{"compound": "NbO2", "space_group": "I4_1/a", "system": "Ta atom occupying a Nb lattice site, 1 out of 8", "method": "SevenNet-l3i5 (machine-learned potential)", "substitution energy [eV]": -0.65}
{"compound": "B2 CoTi", "space_group": "Pm-3m", "system": "(110) surface, 6.3 Å film", "method": "PBE", "surface energy [J/m²]": 1.84}
{"compound": "Au2O3", "space_group": "Fdd2", "system": "N atom occupying an O lattice site (2-fold site), 1 out of 18", "method": "PBEsol", "lattice constant a [Å]": 10.51, "lattice constant b [Å]": 12.84, "lattice constant c [Å]": 3.919, "mean distance from the doped site to its 2 nearest neighbours [Å]": 1.949, "change in volume per atom [%]": 0.434}
{"compound": "merenskyite (PdTe2)", "system": "(10-10) surface plane, film 14.2 angstroms in thickness", "method": "r2SCAN", "density of states within about 0.2 eV of the Fermi level [states/eV per atom]": 0.331}
{"compound": "Al3As2Sb", "space_group": "P3m1", "system": "neutral Al-site vacancy (site 3 of 6), 48-atom supercell", "method": "PBE+D3(BJ)", "remark": "doubtful", "net spin moment of the cell [μB]": 0.261, "largest spin moment on one atom [μB]": 0.011}
{"compound": "Sc3Ga2N5", "space_group": "C2/m", "system": "(001) surface plane, film 14.8 angstroms in thickness", "method": "PBEsol", "surface energy [J/m²]": 1.91}
{"compound": "HfTe3", "system": "neutral Te-site vacancy (next to 4 Hf) in a sheet, 32-site supercell, μ_Hf at the Hf-rich limit", "method": "MACE-MPA-0 (machine-learned potential)", "defect formation energy [eV]": 0.69}
{"compound": "Ti4Si3Ge", "space_group": "Fmmm", "system": "Sb atom occupying a Ge lattice site, 1 out of 4", "method": "r2SCAN", "substitution energy [eV]": 0.88}
{"compound": "NaLi5P2", "space_group": "P3m1", "system": "(11-20) surface plane, film 10.8 angstroms in thickness", "method": "MACE-MPA-0 (machine-learned potential)", "surface energy [J/m²]": 0.59}
{"compound": "4H-SiC", "system": "N atom occupying a C lattice site (site 2 of 2), 1 out of 16", "method": "LDA", "remark": "doubtful", "net spin moment of the cell [μB]": 0.066, "largest spin moment on one atom [μB]": 0.008}
{"compound": "SnSiGe2", "space_group": "P3m1", "system": "In atom occupying a Sn lattice site, with 11.1% indium", "method": "PBE", "density of states within about 0.4 eV of the Fermi level [states/eV per atom]": 0.124}
{"compound": "VNbS4", "space_group": "P-6m2", "method": "PBE+D3(BJ)", "lattice constant a [Å]": 3.228, "lattice constant c [Å]": 11.32}
{"compound": "rock-salt HfN", "system": "(001) surface plane, film 4.5 angstroms in thickness", "method": "PBEsol", "density of states within about 0.2 eV of the Fermi level [states/eV per atom]": 0.473}
{"compound": "famatinite-type Cu3AsSe4", "system": "Hg atom occupying a Cu lattice site (site 1 of 2), 1 out of 12", "method": "PBEsol", "substitution energy [eV]": 0.40}
{"compound": "beta-cristobalite SiO2", "space_group": "I-42d", "system": "neutral O-site vacancy, 24-site supercell, μ_O at the O-rich limit", "method": "r2SCAN+rVV10", "remark": "doubtful: it includes the strain energy of another functional's geometry", "defect formation energy [eV]": 5.62}
{"compound": "Al4PSb3", "space_group": "Pmm2", "system": "at a (001) biaxial strain of +2%", "method": "PBEsol", "lattice constant a [Å]": 4.321, "lattice constant b [Å]": 8.661, "lattice constant c [Å]": 5.842}
{"compound": "In3AsSb2", "space_group": "P3m1", "method": "revPBE", "remark": "doubtful", "density of states within about 0.2 eV of the Fermi level [states/eV per atom]": 0.030}
{"compound": "GaAl3O6", "space_group": "R-3", "system": "(11-20) surface plane, film 4.8 angstroms in thickness", "method": "PBE", "ionization potential [eV]": 6.86}
{"compound": "TiSi", "space_group": "Cmmm", "system": "(010) surface plane, film 16.5 angstroms in thickness", "method": "PBE", "work function [eV]": 3.31}
{"compound": "In3GaPSb3", "space_group": "Pmm2", "method": "optB88-vdW", "volume [Å³ per atom]": 32.6}
{"compound": "CuPt-ordered Ga2AsSb", "method": "PBE", "density of states within about 0.4 eV of the Fermi level [states/eV per atom]": 0.048}
{"compound": "Ca2N", "space_group": "R-3m", "method": "r2SCAN", "lattice constant a [Å]": 3.602, "lattice constant c [Å]": 19.29, "density [g/cm³]": 2.164, "mean distance to the nearest neighbour [Å]": 2.426, "shortest distance between two atoms [Å]": 2.426, "experimental value": "a = 3.624, c = 19.1 Å (powder diffraction)"}
{"compound": "YAlO3", "space_group": "R32", "method": "PBEsol", "lattice constant a [Å]": 5.335, "lattice constant c [Å]": 13.77, "density [g/cm³]": 4.811, "mean distance to the nearest neighbour [Å]": 2.007, "mean distance from Y to its 6 nearest neighbours [Å]": 2.257, "experimental value": "YAlO3 (orthorhombic, Pnma): density 5.35 g/cm³ (single crystal, undoped)"}
{"compound": "HfSSe", "space_group": "P6_3mc", "system": "two-dimensional (2D) nanosheet, 2 monolayers", "method": "PBE+D3(BJ)", "remark": "doubtful", "ionization potential [eV]": 6.25}
{"compound": "ScInN2", "space_group": "Amm2", "system": "neutral In-site vacancy (site 2 of 3), 24-atom supercell, elemental reference states", "method": "optB88-vdW", "remark": "doubtful: it includes the strain energy of another functional's geometry", "defect formation energy [eV]": 4.24}
{"compound": "ScZnInO4", "space_group": "R3m", "system": "Pb atom occupying a Sc lattice site, 1 out of 4", "method": "PBE", "remark": "doubtful", "net spin moment of the cell [μB]": 0.122, "largest spin moment on one atom [μB]": 0.029}
{"compound": "Ti2AsPCl2", "space_group": "Pm", "method": "PBE+D3(BJ)", "volume [Å³ per atom]": 19.9}
{"compound": "MnFe2Co", "space_group": "Cmmm", "system": "(010) surface plane, film 3.9 angstroms in thickness", "method": "PBEsol", "remark": "doubtful", "density of states within about 0.2 eV of the Fermi level [states/eV per atom]": 1.048, "spin polarisation near the Fermi level [%]": -38.24, "largest spin moment on one atom [μB]": 2.682}
{"compound": "galena (PbS)", "space_group": "Fm-3m", "system": "neutral S-on-Pb antisite, 32-atom cell, S-rich", "method": "PET-OMat-S (machine-learned potential)", "defect formation energy [eV]": 1.68}
{"compound": "Na3ScCl6", "space_group": "P2_1/c", "system": "(010) surface plane, film 10.8 angstroms in thickness", "method": "r2SCAN", "electron affinity [eV]": 3.61}
{"compound": "W2MoSi6", "space_group": "C2/m", "system": "Bi atom occupying a Si lattice site (next to 2 Mo, 5 Si and 3 W), 1 out of 30", "method": "PBEsol", "density of states within about 0.4 eV of the Fermi level [states/eV per atom]": 0.150}
{"compound": "FePt2Ni", "space_group": "C2/m", "method": "PBE", "net moment [μB per atom]": 1.19}